formula, space group, system, theory, remark, result, lab value
orthorhombic Sr2CuO3, No. 71, -1% [001] uniaxial strain, r2SCAN meta-GGA, -, calculated E_g 0.00 eV, "unstrained Sr2CuO3 (single-chain cuprate, Immm): band gap 1.5 eV"
monoclinic Au2In2TeSe3, No. 5, -, SCAN+rVV10, doubtful: it includes the strain energy of another functional's geometry, formation energy -0.30 eV atom⁻¹, -
trigonal BaCaZn2Ge2, No. 164, -, DFT (PBEsol), doubtful, c-axis unscreened plasma energy 1.173 eV; ρ_0λ along c 124.0 10⁻¹⁶ Ω m², -
tetragonal CuNi4Al5, No. 123, -, HSE06 hybrid DFT, -, mean atomic volume 12.0 Å^3/atom, -
orthorhombic BaCu3O4, No. 65, -, HSE06+BSE, -, E_B of the lowest-lying direct exciton 0.809 eV; first bright exciton energy E_X 2.818 eV, -
monoclinic Sr4YSc7O16, No. 6, at 4 GPa, PET-OMAD-S (machine-learned potential), -, mean atomic volume 12.2 Å^3/atom, -
orthorhombic YSc6InN8, No. 65, -, HSE06 hybrid DFT, -, cell length a 6.444 Å; b-axis length 9.148 Å; length of lattice vector c 6.447 Å; theoretical density 5.116 g/cm³; nearest-neighbor distance averaged over all atoms 2.245 Å, -
hexagonal Ru5Ni, No. 187, +3.6% [1-100] uniaxial strain, DFT (PBEsol), -, frequency of the lowest Γ-point optical mode (negative values denote imaginary frequencies) 82.43 1/cm, -
trigonal KMgPCl6, No. 149, +2.4% biaxial strain parallel to (10-10), SevenNet-0+D3(BJ) (machine-learned potential), -, ΔE vs. the undeformed cell -45.41 meV/atom; average of the two in-plane principal stresses (tension taken as positive) 0.011 GPa, -
brownmillerite-type Sr2In2O5, -, +1.2% biaxial strain parallel to (100), MACE-MPA-0 (machine-learned potential), -, ΔE vs. the undeformed cell 2.077 meV/atom; average of the two in-plane principal stresses (tension taken as positive) 1.694 GPa, -
monoclinic InGaAl2Sb4, No. 12, -, r2SCAN meta-GGA, -, formation energy 0.03 eV atom⁻¹, -
tetragonal Cu2GaTlS4, No. 121, -, r2SCAN meta-GGA, -, mean atomic volume 20.3 Å^3/atom, -
cubic Cs2NaInH6, No. 225, at 1.5 GPa, r2SCAN+D3(BJ)-ATM, -, calculated direct band gap 2.340 eV, -
trigonal HfWSi2C4, No. 156, -, BLYP, -, calculated E_g 0.00 eV, -
tetragonal KLi2BN2, No. 139, -, r2SCAN meta-GGA, -, cell length a 3.913 Å; length of lattice vector c 9.108 Å; theoretical density 2.186 g/cm³; nearest-neighbor distance averaged over all atoms 1.854 Å, -
tetragonal NaCdPO4, No. 82, -, MACE-MPA-0 (machine-learned potential), without LO-TO splitting, highest phonon wavenumber at q = 0 (without LO–TO splitting) 956 1/cm, -
monoclinic Sr2V2O7, No. 12, -, rev-vdW-DF2, doubtful, CBM effective mass 2.25 m_e, -
hexagonal CaPt2Zn3, No. 191, -, DFT (PBEsol), -, product of resistivity and electron mean free path in the ab plane 16.09 10⁻¹⁶ Ω m²; ρ_0λ along c 7.278 10⁻¹⁶ Ω m²; ν_H 0.318; polycrystalline P-wave velocity 4.223 km/s; shear sound speed (polycrystalline) 2.183 km/s; θ_D from elastic constants 282.7 K, -
orthorhombic Li2ZnBr2Cl2, No. 35, -, DFT-LDA, -, shear sound speed (polycrystalline) 1.524 km/s; θ_D from elastic constants 179.9 K, -
tetragonal Nb4CuIn, No. 97, -, r2SCAN meta-GGA, -, cell length a 6.409 Å; length of lattice vector c 5.211 Å; theoretical density 8.533 g/cm³; nearest-neighbor distance averaged over all atoms 2.661 Å; average distance from In to its 10 nearest neighbors 2.738 Å, -
tetragonal Sr2AlNbO6, No. 87, -, r2SCAN meta-GGA, doubtful, C13 117.8 GPa; C33 319.5 GPa; C44 128.5 GPa; ν_H 0.239; polycrystalline P-wave velocity 7.868 km/s; shear sound speed (polycrystalline) 4.605 km/s, -
orthorhombic Y2PtAg, No. 38, -, HSE06 hybrid DFT, -, calculated E_g 0.00 eV, -
HfVSi2O7, C2, at 4.5 GPa, SCAN, -, largest single-site spin moment (m_max) 2.633 μ_B, -
orthorhombic Ba2AlAu, No. 38, -, r2SCAN meta-GGA, -, mean atomic volume 35.5 Å^3/atom, -
tetragonal CaNiSn2Ge, No. 107, -, DFT (PBEsol), -, bulk modulus B 73 GPa, -
orthorhombic Cd3Cu, No. 25, at the lattice parameters of Ag3Cu, r2SCAN meta-GGA, doubtful, mean carrier speed at the Fermi energy 13.41 10⁵ m/s, -
orthorhombic Ba3SiO, No. 74, at 4.5 GPa, DFT (PBEsol), without LO-TO splitting, highest phonon wavenumber at q = 0 (without LO–TO splitting) 356 1/cm, -
tetragonal MgTaRu2, No. 123, -, r2SCAN meta-GGA, -, cell length a 3.128 Å; length of lattice vector c 6.255 Å; theoretical density 11.05 g/cm³; nearest-neighbor distance averaged over all atoms 2.692 Å, -
orthorhombic TiCoNi, No. 74, -, DFT (PBEsol), -, DOS near E_F (about ±0.4 eV) 1.340 states/eV per atom; spin polarization P close to the Fermi level -3.02 %; largest normal-mode wavenumber at the simulation cell's Brillouin-zone center 409.8 1/cm; largest single-site spin moment (m_max) 0.119 μ_B, -
tetragonal SrGaAlSe4, No. 125, -, PBEsol+D3, -, CBM effective mass 0.29 m_e, -
perovskite Ti3AlC, -, -, DFT (PBEsol), -, largest normal-mode wavenumber at the simulation cell's Brillouin-zone center 709.1 1/cm; ν_H 0.227; polycrystalline P-wave velocity 8.486 km/s; shear sound speed (polycrystalline) 5.042 km/s; θ_D from elastic constants 686.4 K, Poisson's ratio 0.25 (powder)
ZrTe, P-6m2, -0.75% uniaxial strain along [11-20], DFT (PBEsol), -, mean atomic volume 23.2 Å^3/atom, unstrained ZrTe (P-6m2): volume 23.68 Å³/atom (diffraction)